First-principles data

PBEsol gives the (001) surface of NiFe in C2/m (4.3 Å film) a ⟨dNN⟩ of 2.344 Å, a height difference between the highest and lowest nuclei in the film of 2.818 Å and a shortest nearest-neighbor distance of 2.344 Å. PBEsol gives an ultrathin sheet of WTe₂ an electron affinity of 3.54 eV. PBEsol gives ordered Si₀.₅Ge₀.₂₅Sn₀.₂₅ in P3m1 an atomic volume of 24.0 Å³ per atom. PBE+D3(BJ) gives VS₂ in P3̄m1 an atomic volume of 15.9 Å³ per atom. r2SCAN predicts that SnGeO4 in Pnc2 has an a-axis lattice constant of 5.007 Å, a b-axis lattice constant of 4.558 Å and a c lattice constant of 5.541 Å. PBE gives Ca2Cd6SiGe in P4mm (remark: doubtful: it includes the strain energy of another functional's geometry) a heat of formation of -0.12 eV per atom. GFN1-xTB (tight binding) gives a neutral sulfur-site vacancy (site 5 of 8) in NbWMo₂S₈ in P3m1 (36-atom cell) a D(E) averaged from about 0.4 eV below to about 0.4 eV above EF of 0.300 states/eV per atom. PBE gives the (110) facet of MnPtAs in F4̄3m (6.3 Å film) a total magnetic moment per atom of 1.33 μ_B/atom. LDA gives PdNi in C2/m a total magnetic moment per atom of 0.51 μ_B/atom. PBEsol predicts that a bromine substitutional on sulfur (site 1 of 3) in a sheet of Mo₃SeS₅ (20% Br) (remark: doubtful) has a work function φ of 3.90 eV. SevenNet-0 (machine-learned potential) predicts that the (100) facet of KLaTiO₄ in P4/nmm (9.5 Å film) has a surface formation energy of 0.74 J/m2. PBE+D3(BJ) predicts that ordered InSe₀.₅S₀.₅ in P3m1 has an atomic volume of 27.7 Å³ per atom. PBEsol predicts that SbSeI in Pnma has a calculated density of 5.442 g cm⁻³, a ⟨dNN⟩ of 2.817 Å, an a-axis lattice constant of 10.29 Å, a b-axis lattice constant of 4.107 Å, a c lattice constant of 9.464 Å and a mean nearest-neighbour (NN) distance of selenium for a coordination number of 3 of 2.747 Å. Experiment gives it a density of 5.8 g/cm³ (single crystal) and a = 8.708, b = 4.131, c = 10.422 Å (on the paper's own axes). r2SCAN+rVV10 predicts that Cd₇S₅Se₂ in R3m has a calculated largest spacing between adjacent energy levels near the Fermi level of 0.948 eV and a calculated HOMO-LUMO gap of 0.948 eV. LAK gives ordered In₀.₂Ga₀.₂Al₀.₆Sb in Cm (remark: doubtful: it includes the strain energy of another functional's geometry) a heat of formation of -0.25 eV per atom. r2SCAN+D3(BJ)-ATM gives a neutral germanium-site vacancy in ordered Ge₁.₅Si₁.₅N₄ in P6̄ (42-atom cell, from the pure elements) (remark: doubtful: it includes the strain energy of another functional's geometry) an E_f of 9.22 eV. PBEsol gives NaSbN₂ in I4̄2d an elastic Debye temperature θD of 348.1 K. PBE predicts that a neutral nitrogen self-interstitial in ordered Ge₀.₅Si₂.₅N₄ in I4̄ (28-atom cell) has a total spin magnetic moment of the cell of 1 Bohr magnetons and a largest local magnetic moment (spin contribution) of 0.188 Bohr magnetons. PET-OMAD-S (machine-learned potential) gives the (112̄0) facet of GeSi₃C₃Sn in P3m1 (3.4 Å film) a surface formation energy of 0.87 J/m2. PBEsol predicts that a neutral oxygen-site vacancy (site 2 of 3) in Al₂O₃ in R3m (35-atom cell, O-rich) has an E_f of 6.71 eV. vdW-DF-cx predicts that a strontium substitutional on potassium in rhombohedral KNbO₃ in R3m (25% Sr) (remark: doubtful) has a total spin magnetic moment of the cell of 0.000 Bohr magnetons and a largest local magnetic moment (spin contribution) of 0.000 Bohr magnetons. PBE predicts that YLuSe2F2 in R-3m has a lowest Γ-point phonon frequency excluding acoustic modes (imaginary reported as negative) of 41.62 cm-1. PBEsol predicts that InGaS₃ in R3c has a calculated energy gap of 0.34 eV. In experiments on InGaS3 (P61), the band gap is 2.73 eV (imaging spectroscopic ellipsometry). PBEsol predicts that the (100) facet of CuSnO₂ in I4mm (3.8 Å film) has a ⟨dNN⟩ of 1.967 Å, a height difference between the highest and lowest nuclei in the film of 3.256 Å and a shortest nearest-neighbor distance of 1.921 Å.